[PET-OMat-S (machine-learned potential)] trigonal PtNiSn2 in No. 164: volume per atom = 19 A^3/atom
[DFT-r2SCAN] tetragonal HfZrO4 in No. 115: volume per atom = 11 A^3/atom
[SevenNet-l3i5 (machine-learned potential)] rhombohedral CaAu2ZrSn2 in No. 160: volume per atom = 25 A^3/atom
[PET-MAD-S 1.6 (machine-learned potential)] γ-CuI in F-43m, +2% biaxial strain in the (111) plane: volume per atom = 28 A^3/atom; vs lab value: unstrained CuI (F-43m): volume 29.08 Å³/atom (diffraction)
[PET-OMat-S (machine-learned potential)] Mn6SSe4Te in P3m1: volume per atom = 26 A^3/atom
[PET-MAD-S 1.6 (machine-learned potential)] orthorhombic MgZnO2 in No. 31, at 5 GPa: volume per atom = 11 A^3/atom
[PET-OMat-S (machine-learned potential)] CuZn3O4 in C2/m, -1.5% biaxial strain in the (001) plane: volume per atom = 10 A^3/atom
[GFN1-xTB (tight binding)] monoclinic Sn2Ge3Si7 in No. 8, +1.5% uniaxial strain along [001]: volume per atom = 24 A^3/atom
[optB88-vdW] 3R-MoTe2: volume per atom = 26 A^3/atom; vs lab value: MoTe2 (P63/mmc): volume 24.96 Å³/atom (diffraction)
[DFT-PBEsol] triclinic Sc2AlIn3N6 in No. 1, at 7.5 GPa: volume per atom = 14 A^3/atom
[rigid-ion Morse (force field)] orthorhombic TiSiO4 in No. 51, +0.75% biaxial strain in the (001) plane: volume per atom = 20 A^3/atom
[DFT-PBEsol] orthorhombic CrW3C2N2 in No. 42, -2.4% biaxial strain in the (001) plane: volume per atom = 9 A^3/atom
[DFT-r2SCAN] Cd2SbBr in R-3m: volume per atom = 28 A^3/atom
[TPSS] Pb2SnCd2Te5 in R3m: volume per atom = 32 A^3/atom
[DFT-r2SCAN] tetragonal CaLaScO4 in No. 107: volume per atom = 15 A^3/atom
[DFT-PBE] tetragonal RbMoRuAs2 in No. 119, +1.6% uniaxial strain along [110]: volume per atom = 24 A^3/atom
[vdW-DF-C09] WHf2SiO8 in Pm, at 1.5 GPa: volume per atom = 11 A^3/atom
[DFT-PBE] tetragonal Cu2MnGaSe4 in No. 82, -1.6% biaxial strain in the (001) plane: volume per atom = 22 A^3/atom
[DFT (LDA)] monoclinic MnVSb2Br2 in No. 6 (remark: doubtful: the cell isn't fully relaxed): volume per atom = 22 A^3/atom
[PET-OMat-S (machine-learned potential)] monoclinic GeSi2O6 in No. 5, -1.5% biaxial strain in the (100) plane: volume per atom = 13 A^3/atom
[PET-OMat-S (machine-learned potential)] NiCu4Al2 in R3m, +0.75% biaxial strain in the (0001) plane: volume per atom = 13 A^3/atom
[DFT-PBE] kesterite Cu2ZnSnS4, +1.5% uniaxial strain along [100]: volume per atom = 21 A^3/atom; vs lab value: unstrained Cu2ZnSnS4 (I-4): volume 20.02 Å³/atom (293 K, diffraction)
[r²SCAN+rVV10] tetragonal SrAl2TiO6 in No. 123: volume per atom = 10 A^3/atom
[GFN1-xTB (tight binding)] β-Si3N4, +2.4% uniaxial strain along [0001]: volume per atom = 11 A^3/atom; vs lab value: unstrained Si3N4 (P63/m): volume 10.42 Å³/atom (diffraction)